According to DFT (LDA), hexagonal SrAuSn (P6₃/mmc) (remark: doubtful: it relaxed to a cell whose proportions differ from the given one's by over 8%) has a mean density of states in a window of roughly ±0.2 eV centred on E_F of 0.657 states/eV per atom.

According to SevenNet-l3i5 (machine-learned potential), rhombohedral Mo₂Si₃C₅ (R3m) (remark: without LO-TO splitting) has a highest Γ-point phonon frequency of 905 cm⁻¹.

According to DFT (PBEsol), B6P2AsSb3 (P3m1) has an elastic stiffness coefficient c44 of 94.22 GPa, a Poisson's ratio ν_H in the Hill approximation of 0.181, an empirical Vickers hardness estimate of 15.23 GPa, a polycrystalline P-wave velocity of 7.034 km s⁻¹, a transverse elastic wave velocity in the polycrystal of 4.389 km s⁻¹ and a Debye temperature from elastic constants of 584.0 K.

At the DFT (PBEsol) level, trigonal SrSnV₂O₈ (P3̄m1) shows a Hill-averaged shear modulus G_H of 23.31 GPa, a polycrystalline Young's modulus (Hill) of 63.43 GPa, a Poisson's ratio ν_H in the Hill approximation of 0.360, a transverse elastic wave velocity in the polycrystal of 2.434 km s⁻¹ and a Debye temperature from elastic constants of 328.4 K.

According to hybrid DFT (HSE06), tetragonal Mo₂NiSi₂ (P4/mbm) has a K_0 of 242 GPa.

At the DFT (PBEsol) level, orthorhombic BaSi (barium monosilicide) (Imma) shows a mean density of states in a window of roughly ±0.2 eV centred on E_F of 0.388 states/eV per atom, an average Fermi velocity of 4.998 10⁵ m/s, an isotropically averaged Drude plasma energy of 3.232 eV and a mean ρ_0 × λ over crystal directions of 28.12 10⁻¹⁶ Ω m².

At the DFT (r2SCAN) level, monoclinic Ba₂BiTaO₆ shows a lowest ω_opt(Γ) (< 0 if imaginary) of 57.13 cm⁻¹, a mean electronic dielectric constant ε_∞ of 5.138 and a directionally averaged long-wavelength refractive index of 2.267.

According to PBEsol+DMFT, tetragonal Sr₂Ca₂Ru₄SiGe₃ (I4mm) (+1.6% (001) biaxial strain) has a long-time d-shell moment in the paramagnet (maximum over sites) of 0.051 Bohr magnetons, a maximum equal-time d-shell moment of 1.402 Bohr magnetons and an effective mass enhancement of 1.072.

Measurements on unstrained Cu (Fm-3m) find a volume of 11.81 Å³/atom (diffraction). At the DFT (PBEsol) level, Cu (Fm-3m) (+1% uniaxial strain along [001]) shows an atomic volume of 11.3 A^3/atom.

According to DFT (PBEsol), monoclinic In₂O₃ (indium oxide) (C2/m) has a lowest ω_opt(Γ) (< 0 if imaginary) of 43.99 cm⁻¹.

At the DFT (LDA) level, Sc3Hf2ZrNi6 (C2/m) (remark: doubtful: it includes the strain energy of another functional's geometry) shows an enthalpy of mixing ΔH_mix from the P4/mmm end members ScZrNi₂ and ScHfNi₂ of -0.311 meV per atom.

At the DFT (PBEsol) level, Ca2Cu2Sn (Cmmm) (remark: without LO-TO splitting) shows a highest Γ-point phonon frequency of 196 cm⁻¹.

According to PET-MAD-S 1.6 (machine-learned potential), tetragonal TiRu₂P₂ (I4/mmm) (remark: without LO-TO splitting) has a highest Γ-point phonon frequency of 587 cm⁻¹.

Experiment gives SrO (Fm-3m) a band gap of 5.7 eV. At the TASK level, rock-salt strontium oxide shows a calculated bandgap energy of 4.90 eV.

According to PBEsol+DMFT, orthorhombic MoRu (Pmma) has a long-time d-shell moment in the paramagnet (maximum over sites) of 0.125 Bohr magnetons, a maximum equal-time d-shell moment of 1.780 Bohr magnetons and an effective mass enhancement of 1.152.

According to PET-OMat-S (machine-learned potential), Si4C3Ge (I-42m) (+1% uniaxial strain along [110]) has an atomic volume of 12.8 A^3/atom.

Measurements on ZrC (Fm-3m) find a volume of 12.98 Å³/atom (298 K, diffraction). At the DFT (PBEsol) level, rock-salt zirconium carbide shows an atomic volume of 12.7 A^3/atom.

At the SevenNet-0 (machine-learned potential) level, triclinic Si₂MoWO₁₀ (P1̄) shows a Hill-averaged shear modulus G_H of 41.97 GPa, a polycrystalline Young's modulus (Hill) of 104.6 GPa, a largest normal-mode wavenumber at the simulation cell's Brillouin-zone center of 1073 cm⁻¹, a Poisson's ratio ν_H in the Hill approximation of 0.246, a polycrystalline P-wave velocity of 5.307 km s⁻¹ and a transverse elastic wave velocity in the polycrystal of 3.078 km s⁻¹.

At the DFT (r2SCAN) level, rhombohedral Bi₂In₂S (R3̄m) shows a mean density of states in a window of roughly ±0.2 eV centred on E_F of 0.449 states/eV per atom.

At the PBEsol+SOC level, tetragonal Cd₂Cu (I4/mmm) shows a mean density of states in a window of roughly ±0.2 eV centred on E_F of 0.241 states/eV per atom and an average Fermi velocity of 13.76 10⁵ m/s.

At the hybrid DFT (HSE06) level, cubic MgHfIrIn (F4̄3m) shows a K_0 of 148 GPa.

According to DFT (PBEsol), CaWO4 (I41/a) (-2% uniaxial strain along [001]) has a strain energy E_s of 1.821 meV per atom and a σ_uniaxial (tensile > 0) of -2.312 GPa.

When AlN (wurtzite, P63mc) is measured, the refractive index is 2.2 (300 K). According to HSE06+BSE, AlN (Fm-3m) has a refractive index at λ = 589 nm from the Bethe–Salpeter equation of 2.381.

At the DFT (PBEsol) level, trigonal AlBN₂ (P3m1) (applied [112̄0]–[11̄00] shear of +2.25%) shows a ⟨d_NN⟩ of 1.634 Å, a minimum distance from B to its nearest neighbors of 1.517 Å and a largest B–ligand distance in the first coordination shell of 1.517 Å.

At the r2SCAN+D3(BJ) level, monoclinic SnZr₃SeTe₇ (Pm) shows a lowest ω_opt(Γ) (< 0 if imaginary) of 19.82 cm⁻¹.

At the PET-MAD-S 1.6 (machine-learned potential) level, Be3ZnSe4 (P-43m) (+1.5% biaxial strain in the (110) plane) shows a strain energy E_s of 4.167 meV per atom and an average in-plane stress (σ_xx + σ_yy)/2 (tensile > 0) of 2.346 GPa.

At the DFT (LDA) level, monoclinic AlSi₃C₃N (Pm) shows a calculated bandgap energy of 2.51 eV.

According to DFT (LDA), tetragonal RbK₂WS₄ (I4̄2m) has an atomic volume of 26.6 A^3/atom.

At the DFT (r2SCAN) level, orthorhombic Ag₂TeS (Cmc2₁) shows a Debye temperature from elastic constants of 141.9 K.

According to DFT (r2SCAN), tetragonal Al₂S₂Se (I4₁md) has a formation energy of -1.18 eV per atom.

At the DFT (PBEsol) level, A15 V₃Au (Pm3̄n) (-2.4% (001) biaxial strain) (remark: without LO-TO splitting) shows a highest Γ-point phonon frequency of 271 cm⁻¹.

At the r2SCAN+D3(BJ) level, trigonal Zr₃S₅Te (P3m1) (external pressure of 6 GPa) shows an a of 3.616 Å, a unit-cell parameter c of 16.89 Å, a crystal density of 4.874 g/cm3, a ⟨d_NN⟩ of 2.564 Å, a minimum distance from S to its nearest neighbors of 2.498 Å and a largest S–ligand distance in the first coordination shell of 2.546 Å.